DFT results

Ti5ScN6 in #12 | r²SCAN | bulk elastic modulus: 281 GPa
WMn3O6 in #146 | r2SCAN+U | E(lowest collinear) − E(spin spiral): 0.5 meV per magnetic atom
PdCoSr2O4 in #31 | r2SCAN+U | crystallographic density D_x: 5.95 g/cm^3 | energy above the convex hull of competing phases: 27 meV/atom
FeCoHoCl7 in #2 | r2SCAN+U+rVV10 (remark: 4f moments left out; the magnetic order is undecided) | largest site-resolved magnetic moment: 3.60 Bohr magnetons | magnetisation μ_0M: 0.31 T | energy advantage of parallel spin alignment over the best alternative arrangement: 0.0 meV per magnetic atom
NbNF2 in #62 | r2SCAN+rVV10 | average volume per atom: 12.8 Å³/atom
Ag3Sn5Bi2 in I-43m | r2SCAN+rVV10 | crystallographic density D_x: 8.58 g/cm^3 | energy above the convex hull of competing phases: 201 meV/atom | atomization energy per atom: 2.99 eV/atom | density of states at the Fermi energy: 0.40 per eV per atom
ZnAg2GeTe4 in #121 | r2SCAN+rVV10 | crystallographic density D_x: 5.97 g/cm^3 | energy above the convex hull of competing phases: 30 meV/atom | atomization energy per atom: 2.91 eV/atom | density of states at the Fermi energy: 0.03 per eV per atom
Bi3LaO6 in #15 | r2SCAN+rVV10 | average volume per atom: 18.0 Å³/atom
Co6Fe6Er2P7 in #174 | r²SCAN | average volume per atom: 11.9 Å³/atom
GaBiO3(010) surface in #54 | r²SCAN | E_vac − E_VBM: 4.89 eV
Mn2WB2 in #38 | r²SCAN | crystallographic density D_x: 10.32 g/cm^3 | energy above the convex hull of competing phases: 78 meV/atom | atomization energy per atom: 5.69 eV/atom | density of states at the Fermi energy: 0.36 per eV per atom
Be4N2Se in #227 | diffusion Monte Carlo on cohesion (with LDA's fixed nodes) | E_coh (DMC): 4.68 eV/atom
Co3Si5 in C2/m, u: 8.4, double counting: fixed, bands: r2scan, kelvin: 600 | r2SCAN+DMFT at 600 K with U = 8.4 eV and a fixed double counting, paramagnetic | energy gap from paramagnetic DMFT: 0.0 eV | DFT+DMFT mass enhancement factor: 1.13 | γ_DMFT per f.u.: 4.1 mJ/(mol K²) | largest long-lived local moment along one axis in paramagnetic DMFT: 0.06 Bohr magnetons | largest DMFT instantaneous on-site magnetic moment (z component): 1.28 Bohr magnetons
Mg2SrGe in #63 | r²SCAN | formation enthalpy: -0.40 eV/atom
Ti7CaNa6Te14 in #147 | r²SCAN | formation enthalpy: -1.03 eV/atom
Ni3Co3Mo in #11 | r²SCAN | crystallographic density D_x: 9.50 g/cm^3 | energy above the convex hull of competing phases: 35 meV/atom | atomization energy per atom: 4.82 eV/atom | density of states at the Fermi energy: 0.82 per eV per atom
manganese(II) oxide (MnO) in #166 | derived from the RPA on the spins' coupling (on r2SCAN+U's orbitals) | RPA energy of the ferromagnetic state relative to the most stable antiparallel order: 89 meV per magnetic atom
NbBi3O5 in #7 | r2SCAN+rVV10 | average volume per atom: 17.0 Å³/atom
Al2Au5SrAs in #25 | r²SCAN | average volume per atom: 19.6 Å³/atom
BeHg3Se4(102) surface in #121 | r2SCAN+rVV10 | γ_surf: 0.37 J/m^2
MnTi3 in #223 | r²SCAN | crystallographic density D_x: 5.03 g/cm^3 | atomization energy per atom: 4.32 eV/atom | density of states at the Fermi energy: 1.348 per eV per atom
GeSe2S(100) surface in #9 | r²SCAN | γ_surf: 0.34 J/m^2
ScBiTe3 in #11 | r2SCAN+rVV10 | average volume per atom: 33.6 Å³/atom
Cu2Y2O5 in #141 | HSE06 | formation enthalpy: -2.12 eV/atom [experiment: Cu2Y2O5 (Pna21): formation enthalpy = -2210 kJ/mol (powder, 298.15 K)]
WLaBa2O6 in #14 | r2SCAN+U (remark: the magnetic order is undecided) | largest site-resolved magnetic moment: 0.43 Bohr magnetons | energy advantage of parallel spin alignment over the best alternative arrangement: 0.0 meV per magnetic atom
BiCa2SrN3 in #44 | r²SCAN | largest site-resolved magnetic moment: 0.27 Bohr magnetons | magnetisation μ_0M: 0.00 T | abs(P(E_F)): 0.00 % | energy advantage of parallel spin alignment over the best alternative arrangement: -44 meV per magnetic atom
Be2Zn2MgTe5 in #7 | r2SCAN+rVV10 | calculated smallest direct band-gap energy E_g,dir: 2.40 eV
HfLaO in #129 | r²SCAN | average volume per atom: 22.2 Å³/atom
YSiO2N(111) surface in #62 | r²SCAN | γ_surf: 1.21 J/m^2
Be2Co2Fe4NbSc3 in #8 | BEEF-vdW | formation enthalpy: -0.24 eV/atom
K2TaNb3O11 in P1 | r²SCAN | shear elastic modulus: 49 GPa | Young's modulus: 134 GPa
SnSF2 in #129 | r²SCAN | crystallographic density D_x: 3.79 g/cm^3 | energy above the convex hull of competing phases: 60 meV/atom | atomization energy per atom: 3.79 eV/atom